Simulation summary

| crystal | space group | case | functional | remark | result | experimental value |
|---|---|---|---|---|---|---|
| Si | C2/m | neutral lattice vacancy (site 4 of 4), 48-atom cell, from the pure elements | MACE-MPA-0 (machine-learned potential) | - | ΔEf 2.28 eV | - |
| Bi2Se3 | Pnma | (010) surface, 4.1 Å film | GGA-PBEsol | - | electron affinity χ 4.55 eV | - |
| aluminum gallium oxide (Al₃GaO₆) | Cm | substitutional Zn impurity at the Ga site, 1 in 4 | GGA-PBE | - | substitutional energy 3.02 eV | - |
| Ga₂TeSe | P6₃mc | ultrathin sheet, 2 layers | r²SCAN+D3(BJ) | doubtful | electron affinity χ 3.65 eV | - |
| zircon-type HfSiO₄ | - | (1 1 0) face, 7.0 Å film | PET-OMat-S (machine-learned potential) | - | surface energy σ 1.22 J/m^2 | - |
| Ge₃Sn | P3̄m1 | (101̄0) face, 14.4 Å film, hydrogen-capped | GGA-PBEsol | - | IP 4.20 eV | - |
| hafnium niobium aluminum carbide (HfNbAlC) | P3̄m1 | neutral Hf vacancy, 32-atom cell, from the pure elements | PET-OMAD-S (machine-learned potential) | - | ΔEf 5.17 eV | - |
| In₅AlP₄As₂ | P3m1 | neutral Al-on-In antisite defect (site 4 of 5), 36-atom cell | HSE06@PBE | - | theoretical largest gap near EF 1.318 eV; theoretical energy separation between the highest filled and lowest empty states 1.318 eV | - |
| titanium tantalum silicide (TiTaSi₄) | P2/c | substitutional Zr impurity at the Ti site, 25% Zr | GGA-PBEsol | - | length of lattice vector a 4.797 Å; lattice constant b 8.608 Å; unit-cell edge length c 4.800 Å; ⟨d⟩ from the doped site to its 10 NNs 2.725 Å; relative change in mean atomic volume 2.143 % | - |
| TiZrCN | P4mm | - | SevenNet-0 (machine-learned potential) | - | incompressibility 241 GPa | - |
| Ga₃P₃H₂ | R3m | ultrathin sheet, 1 layer | PBE+D3(BJ) | doubtful | IP 3.57 eV | - |
| cadmium zinc oxide (CdZn₃O₄) | P3m1 | - | GGA-PBEsol | - | enthalpy of formation -1.32 eV/atom | - |
| Ga5AlSb6 | Pm | - | LDA | doubtful: the gap is so narrow that the bands may be inverted | orientationally averaged effective hole mass (harmonic average) 0.043 m0 | - |
| SnSSe | I4₁md | - | GGA-PBEsol | - | theoretical bandgap 0.50 eV | SnSSe (alloy, P-3m1): band gap = 1.59 eV (nanostructure, diffuse reflectance) |
| B1 RbBr | - | (0 0 1) face, 13.6 Å film | HSE | - | electron affinity χ 1.26 eV | - |
| hydrophilite (CaCl₂) | - | (0 1 0) face, 9.7 Å film | PET-OMat-S (machine-learned potential) | - | surface energy σ 0.24 J/m^2 | - |
| IrCu₂ intermetallic | P3̄m1 | neutral interstitial N atom, under -1.5% of biaxial strain in the (0001) plane ({111} on the underlying cubic axes), 27-atom cell | GGA-PBE | - | density of states within about 0.4 eV of the Fermi energy 0.618 states/eV per atom | - |
| SiC | Imm2 | neutral C vacancy, under +2.25% of biaxial strain in the (110) plane, 32-atom cell, Si-rich | WC | doubtful: it includes the strain energy of another functional's geometry | ΔEf 3.68 eV | - |
| TaCo₃ intermetallic | - | slab model of the (0001) surface, about 10 Å thick | GGA-PBE | - | density of states within about 0.2 eV of the Fermi energy 0.846 states/eV per atom; spin polarisation of the electronic states near the Fermi level -63.03 %; maximum atom-resolved spin moment 1.086 μ_B | - |
| InBi intermetallic | P4/nmm | (1 0 0) face, 9.8 Å film | GGA-PBEsol | doubtful | density of states within about 0.2 eV of the Fermi energy 0.404 states/eV per atom | - |
| rhenium aluminum boride (Re₂AlB₂) | Cmmm | (1 1 0) face, 8.8 Å film | MACE-MPA-0 (machine-learned potential) | - | surface energy σ 2.59 J/m^2 | - |
| Ti5S8 | C2/m | Cl substituting for S (site 2 of 3), 1 in 16 | vdW-DF-C09 | doubtful: it includes the strain energy of another functional's geometry | substitutional energy 0.09 eV | - |
| Y₆O₈Cl | P1 | far pair | GGA-PBE | - | pair association energy (negative favors association) 0.479 eV | - |
| MnP-type NiSi | Pnma | (0 0 1) face, 14.0 Å film | GGA-PBE | - | ⟨dNN⟩ 2.286 Å; vertical distance between the film's topmost and bottommost nuclei 12.79 Å; smallest interatomic separation 2.264 Å | - |
| zincblende ZnSe | F4̄3m | (1 1 0) face, 8.1 Å film | GGA-PBE | - | IP 5.73 eV | ionisation energy = 6.82 eV ((110) face, photothreshold) |
| In₂AlNAs₂ | Imm2 | - | r²SCAN | - | length of lattice vector a 3.828 Å; lattice constant b 4.046 Å; unit-cell edge length c 16.42 Å | - |
| indium gallium phosphide (InGaP₂) | Cm | substitutional Hf impurity at the In site (site 1 of 2), 16.7% Hf | GGA-PBE | doubtful | net μ_spin per cell 0.448 μ_B; maximum atom-resolved spin moment 0.158 μ_B | - |
| chromium carbide (Cr₂C) | P3̄m1 | - | GGA-PBEsol | - | length of lattice vector a 2.797 Å; unit-cell edge length c 4.214 Å; calculated density 6.747 g/cm3; ⟨dNN⟩ 1.936 Å; smallest interatomic separation 1.936 Å | - |
| magnesium zinc oxide (MgZn₅O₆) | R3 | neutral O vacancy (site 3 of 4), 24-atom cell | GGA-PBE | - | average nearest-neighbor outward relaxation at the defect site -0.192 Å; maximum displacement of a host atom from its unrelaxed position 0.254 Å | - |
| Hf₂Zr₃C₂N₃ | Immm | (0 1 0) face, 4.6 Å film | GGA-PBEsol | - | ⟨dNN⟩ 2.194 Å; vertical distance between the film's topmost and bottommost nuclei 2.436 Å; smallest interatomic separation 2.123 Å | - |
| LaY5Ta2O14 | C2/m | - | MACE-MPA-0 (machine-learned potential) | - | incompressibility 128 GPa | - |
| MgSc₂Ga₂ intermetallic | P4/mbm | (1 0 0) face, 3.6 Å film | r²SCAN | - | surface energy σ 1.52 J/m^2 | - |